Calculated properties

crystal	symmetry	system	experiment	functional	remark	enthalpy of formation [eV/atom]
monoclinic ordered Mg$_{0.5}$Cd$_{0.25}$Zn$_{0.25}$Te	Pm	-	-	HSE06	-	-0.81
Ca2RhZnO6	C2/m	-	-	PBEsol	-	-1.78
tetragonal Ag$_{4}$NiPt$_{5}$	P4/mmm	-	-	PBEsol	-	0.03
orthorhombic HfLaNO$_{2}$	Pmma	-	-	r2SCAN	-	-3.10
trigonal Ga$_{4}$Ni	P3$_{1}$21	-	-	SevenNet-l3i5 (machine-learned potential)	-	-0.20
rhombohedral BiTlSTe	R3m	-	-	PBEsol	-	-0.34
monoclinic SnV$_{2}$HfS$_{8}$	P2/m	spins ferromagnetic	-	rVV10	-	-0.96
monoclinic ordered Hf$_{0.5}$Ti$_{0.5}$ZrO	Cm	-	-	r2SCAN	-	-1.88
orthorhombic Ru$_{5}$IrTaTi	Pmm2	-	-	OFR2	doubtful: it includes the strain energy of another functional's geometry	-0.28
rhombohedral RuLiO$_{3}$	R-3c	-	-	SevenNet-l3i5 (machine-learned potential)	-	-1.23
orthorhombic Pt$_{3}$TcO$_{6}$	Cmmm	-	-	r2SCAN+rVV10	-	-0.68
orthorhombic CBrN	Pmmn	-	formation enthalpy 33.58 kcal/mol (298 K)	PBEsol+D3(BJ)-ATM	-	0.41
tetragonal NiPd$_{2}$HfGe$_{2}$	P-4m2	-	-	r2SCAN	-	-0.33
Zr3Pt4Sb2As2	I-42m	-	-	PBEsol	-	-0.84
trigonal NiCoPt	P3m1	-	-	r2SCAN+rVV10	doubtful: it includes the strain energy of another functional's geometry	0.04
tetragonal GaPd$_{4}$Pt$_{4}$	I4/mmm	-	-	HSE06	-	-0.31
tetragonal PtCo$_{2}$Fe$_{4}$Mn	I4/mmm	-	-	rMS-RPBEl	doubtful: it includes the strain energy of another functional's geometry	-0.10
Rb2KIn3Sb2	R-3m	-	-	HSE06	doubtful: it includes the strain energy of another functional's geometry	-0.13
Ta3Nb4Fe	P4/mmm	spins ferromagnetic	-	PBEsol	-	-0.01
trigonal PdFe$_{2}$Mn$_{3}$	P3m1	-	-	AM05	not the ground state; doubtful: it includes the strain energy of another functional's geometry	0.46
orthorhombic GaAl$_{2}$Co$_{4}$Mn	Pmmm	-	-	PBEsol	-	-0.40
tetragonal RuCs$_{2}$Cl$_{2}$Br$_{4}$	I4/mmm	-	-	PBEsol	-	-1.21
orthorhombic CuCoRu$_{2}$Ta$_{4}$	Amm2	-	-	PBEsol	-	-0.12
tetragonal Cu$_{4}$Ti$_{3}$	I4/mmm	-	formation enthalpy -68 kJ/mol, or -0.1 eV/atom (calorimetry)	PBEsol	-	-0.15
monoclinic Sc$_{4}$SbTe$_{3}$S	Cm	-	-	r2SCAN	-	-1.51
tetragonal Ta$_{8}$Si	I4/mmm	-	-	r2SCAN+SOC	-	-0.10
monoclinic Al$_{3}$Cu$_{4}$	C2/m	-	-	HSE06	-	-0.16
tetragonal IrTa$_{4}$	I4/m	-	-	HSE06	-	-0.38
rhombohedral B$_{13}$P$_{2}$	R-3m	-	formation enthalpy -0.115 eV/atom (298 K)	SCAN	doubtful: it includes the strain energy of another functional's geometry	0.08
trigonal In$_{2}$Cu$_{2}$AgAu	P3m1	-	-	HSE06	doubtful: it includes the strain energy of another functional's geometry	-0.05
trigonal Sn$_{3}$S$_{2}$Te$_{4}$	P3m1	-	-	rev-vdW-DF2	-	-0.17
trigonal VW$_{2}$Te$_{4}$Se$_{2}$	P3m1	-	-	SevenNet-0 (machine-learned potential)	doubtful: it includes the strain energy of another functional's geometry	-0.32